Simulation summary

Task: estimate the DFT-r2SCAN result for F3 Hg1 Tl1 (Pnma, #62).
Answer: clamped-ion permittivity ε$_∞$ computed with the r2SCAN functional 3.58

Task: estimate the r2SCAN+D4 result for Br2 I2 Nb1 (Immm, #71).
Answer: atomic volume 34 Å^3/atom

Task: estimate the DFT-HSE06 result for O4 Tl2 W1 (P-3m1, #164).
Answer: calculated energy gap 4.0 eV

Q: What does r2SCAN+rVV10 give for Lu2 O6 Te1 (P2$_1$/c, #14)?
A: The ΔH$_f$ is -2.7 eV atom⁻¹.

Task: estimate the r2SCAN with spin-orbit coupling in second variation result for B1 Mn1 W1 (P4/m, #83).
Answer: orbital contribution μ$_L$ to the moment of the most magnetic atom in r²SCAN 0.027 μ_B

Task: estimate the DFT-HSE06 result for Bi1 Br1 O2 Pd1 (Cmcm, #63).
Answer: calculated direct gap E$_g$^dir 2.62 eV

Q: What does DFT-PBE give for F2 Mn2 O4 Zn1 (P4$_2$/mnm, #136)?
A: The atomic volume is 10 Å^3/atom.

Task: estimate the a Pourbaix diagram (r2SCAN+U, with tabulated energies of ions and oxides) result for Al3VO6 (P-1) (pH: 7).
Answer: ΔG$_{pbx}$ (pH 7, 1.23 V) 0.23 eV atom⁻¹, fraction of non-O, non-H atoms dissolved or released as gas at pH 7 and 1.23 V 0.0 % and V(O-containing solid products)/V(parent) at pH 7, E = 1.23 V 2.1

Q: What does DFT-r2SCAN give for Cr2 Mn2 Ni1 O8 (C2/m, #12) (remark: the magnetic order is undecided)?
A: The magnetic moment is 0.8 μB/atom.

Task: estimate the PBE+U result for Ba1 La1 Mn2 O6 (R-3, #148).
Answer: maximum atomic magnetic moment μ$_{max}$ 4.01 μ_B, J$_s$ 0.35 T and energy of the lowest non-ferromagnetic order relative to the ferromagnetic state -11 meV per magnetic atom
In the lab, Ba1 La1 Mn2 O6 (A-site ordered perovskite, tetragonal, P4/mmm) shows a saturation moment per atom of 0.6 μB (in 5 T field, magnetization).

Task: estimate the r2SCAN+U result for Li2 Ni2 O6 Te1 (C2, #5).
Answer: ΔH$_f$ -1.6 eV atom⁻¹

Q: What does r2SCAN+rVV10 give for Cs4I3Cl (Pmmm)?
A: The density ρ is 4.49 g/cm3, the formation energy with respect to competing phases is 25 meV per atom and the E$_{coh}$ is 3.01 eV atom⁻¹.

Task: estimate the r2SCAN+rVV10 result for Au1 Te1 Tl1 (P6$_3$/mmc, #194).
Answer: density ρ 10.03 g/cm3, formation energy with respect to competing phases 18 meV per atom, E$_{coh}$ 3.08 eV atom⁻¹ and DOS(E$_F$) 0.03 per eV per atom

Task: estimate the DFT-r2SCAN result for LuScO3 (R3c).
Answer: calculated direct gap E$_g$^dir 5.02 eV

Q: What does DFT-HSE06 give for TlScS2 (P63/mmc)?
A: The calculated direct gap E$_g$^dir is 2.86 eV, the density ρ is 5.53 g/cm3 and the formation energy with respect to competing phases is 26 meV per atom.

Q: What does r2SCAN+rVV10 give for Cu1 La1 Mg1 S2 Se1 (Cmcm, #63)?
A: The ΔH$_f$ is -1.6 eV atom⁻¹.